ZrNi2 in Fd-3m, cubic by MACE-MPA-0 (machine-learned potential) => volume 14.0 Å³/atom [measured: volume 13.78 Å³/atom (diffraction)]